DFT results

At the HSE06@PBE level, Ga3InN4 (P-43m) shows a computed energy band gap of 2.13 eV. Measurements on In0.25Ga0.75N (alloy, wurtzite, P63mc) find a band gap of 2.71 eV (film, spectroscopic ellipsometry). At the PBEsol level, AsTaO₄ (Cmmm, #65) (at 1.5 GPa) shows a computed energy band gap of 0.69 eV. At the revPBE level, TiO₂ (Fd3̄m, #227) shows a computed energy band gap of 3.23 eV. When TiO2 (anatase, I41/amd) is measured, the band gap is 3.2 eV (bulk value). At the PBE level, BiAlAsSb (R3m, #160) shows a computed energy band gap of 0.00 eV.